Simulation summary

Ir₅Ru (010) surface (C2/m, No. 12), 16.2 Å thin film / LDA / mean distance to the nearest neighbour 2.619 Å / distance between the film's outermost nuclei 14.53 Å / shortest distance between two atoms 2.566 Å
beta-tin Si (001) surface, 10.5 Å thin film / GGA-PBEsol / mean distance to the nearest neighbour 2.433 Å / distance between the film's outermost nuclei 9.265 Å / shortest distance between two atoms 2.422 Å
Ge₂Si₄W₃ (C2/m, No. 12) / MACE-MPA-0 (machine-learned potential) (remark: without LO-TO splitting) / highest zone-center phonon frequency 386 cm-1
beta-Si3N4 (P63/m), (0001) surface, 7.3 Å film / LAK (remark: doubtful: it includes the strain energy of another functional's geometry) / surface energy 2.99 J/m2; vs experiment: Si3N4 (phase not stated): mean surface energy 1.8 J/m² (clean powder)
Si3Ge5 (P-43m) / GGA-PBEsol / shear modulus (Hill average) 54.20 GPa / Young's modulus (Hill average) 132.1 GPa / Poisson's ratio (Hill average) 0.219 / Vickers hardness (empirical estimate) 8.184 GPa / longitudinal speed of sound in a polycrystal 5.948 km/s / transverse speed of sound in a polycrystal 3.568 km/s
NbW₄ (0001) surface (R3̄m, No. 166), 9.3 Å thin film / GGA-PBE / work function 4.17 eV
InAlAsSb (Pm) / r²SCAN / shear modulus (Hill average) 30.22 GPa / Young's modulus (Hill average) 76.83 GPa / Poisson's ratio (Hill average) 0.271 / Vickers hardness (empirical estimate) 4.563 GPa / longitudinal speed of sound in a polycrystal 4.441 km/s / transverse speed of sound in a polycrystal 2.488 km/s
InLi₂Pd (110) surface (F4̄3m, No. 216), 8.9 Å thin film / LDA / surface energy 1.16 J/m2
K₂PbSiTe₄ (C2/m, No. 12) / GGA-PBE (remark: without LO-TO splitting) / highest zone-center phonon frequency 238 cm-1
InTe (Fm3̄m, No. 225) / GGA-PBEsol / density of states within about 0.4 eV of the Fermi level 0.397 states/eV per atom
O₄SiSn (100) surface (P4̄2₁m, No. 113), 6.8 Å thin film / PET-MAD-S 1.6 (machine-learned potential) / surface energy 1.12 J/m2
Sn3Si4Ge (Cm) / PET-MAD-S 1.6 (machine-learned potential) / volume 25.7 Å³/atom
In₂SbScSe₃Te₃ (Imm2, No. 44) / GGA-PBEsol / mean distance from Sc to its 6 nearest neighbours 2.850 Å
Sn5C3 (P-43m) / GGA-PBE / lattice constant a 5.511 Å
LiO₄Ti₂ (I4₁/amd, No. 141), lithium-site silver, substituted fraction x = 1/4 / GFN1-xTB (tight binding) / density of states within about 0.4 eV of the Fermi level 0.547 states/eV per atom
Al (R3̄m, No. 166) / GGA-PBEsol / volume 23.2 Å³/atom; vs experiment: Al (Fm-3m): volume 16.60 Å³/atom (diffraction)
Cd4SeS2Te (Pm) / mBJ / hole mass (harmonic mean over directions) 0.423 m_e
NiRu₂ (P3̄m1, No. 164) / SCAN / density of states within about 0.4 eV of the Fermi level 1.225 states/eV per atom
CoO₂Pt (112̄0) surface (R3̄m, No. 166), 8.4 Å thin film / GGA-PBE / density of states within about 0.2 eV of the Fermi level 0.525 states/eV per atom
O₄TiZr (Pmc2₁, No. 26) / GGA-PBEsol / formation energy -3.18 eV/atom; vs experiment: O4TiZr (orthorhombic alpha-PbO2 type, disordered, Pbcn): formation enthalpy -2015 kJ/mol (powder, 298 K, oxide-melt solution calorimetry with tabulated oxide enthalpies)
CdZnSSe (P3m1), (11-20) surface, 8.2 Å film / Stillinger-Weber (force field) / surface energy 0.86 J/m2
MoPZr (101̄0) surface (P6̄2m, No. 189), 6.0 Å thin film / GGA-PBE / work function 3.38 eV
AlGaTe₂, neutral gallium antisite on the tellurium site (next to 3 Ga) in a sheet, biaxial strain ε∥ = -0.8%, cell size 36 atoms / GGA-PBEsol (remark: doubtful) / work function 4.64 eV
TlI (Cmcm), sheet, 2 layers / LDA / calculated smallest direct gap 2.181 eV; vs experiment: bulk TlI (Cmcm): band gap 2.87 eV (single crystal, 2 K, polarised reflectance)